Calculated properties

r2SCAN+rVV10 gives KCu2SiSe4 [I-42m] (remark: the magnetic order is undecided) a magnetic moment of 0.05 μ_B/atom. derived from HSE06, and from the study of a defect (r2SCAN, against HSE06's band edges, with one trapped carrier's self-interaction removed), and from the study of a defect (r2SCAN, against HSE06's band edges) gives a H interstitial defect in calcium metaniobate [#14] a H⁺ formation energy at the hydrogen donor level of 1.57 eV. r2SCAN+U predicts that MnHgTeO6 [#149] has a largest atom-resolved magnetic moment of 2.63 Bohr magnetons, a saturation magnetization of 0.31 T and an energy gain of the FM state over the most stable alternative spin configuration of 1 meV per magnetic atom. DFT-r2SCAN gives thallium hexafluorosilicate [#186] a calculated lowest direct bandgap of 5.37 eV. r2SCAN+rVV10 gives a neutral vacancy on the Se sublattice in Mo6AcLiSe6S2 [#2] (Se-rich conditions) a ΔE_f of 3.81 eV. DFT-r2SCAN gives Ba2TmCu3O6 [P4/mmm] a formation energy from the elements of -2.15 eV atom⁻¹. DFT-r2SCAN gives Ti6O11 [#12] an average volume per atom of 12.9 A^3/atom. Measurements on Ti6O11 (P-1) find a volume of 10.57 Å³/atom (diffraction). DFT-HSE06 predicts that MoGa3Te5 [#149] has a calculated lowest direct bandgap of 1.54 eV and a calculated electronic band gap E_g with SOC included of 1.12 eV.